First-principles data

BiCdGaTe in Cm | r2SCAN | incompressibility 41 GPa
V4ZnAlC2 in P-6m2 | PET-OMat-S (machine-learned potential) | incompressibility 155 GPa
Ba4CaZn in P4/mmm | PET-OMat-S (machine-learned potential) | incompressibility 11 GPa
FePd3Au in C2/c | MACE-MPA-0 (machine-learned potential) | incompressibility 159 GPa
Cd4HgTe6Zn in P1 | Stillinger-Weber (force field) | incompressibility 44 GPa
CGe7 in P-43m | PBEsol | incompressibility 84 GPa
SrRuO3 in P63/mmc | SevenNet-l3i5 (machine-learned potential) | incompressibility 123 GPa [measured: SrRuO3 (Pnma): bulk modulus 171.7 GPa (polycrystal, 97% dense, ultrasonic pulse-echo)]
Ti6NbMoCo4 in I4/mmm | PBEsol | incompressibility 183 GPa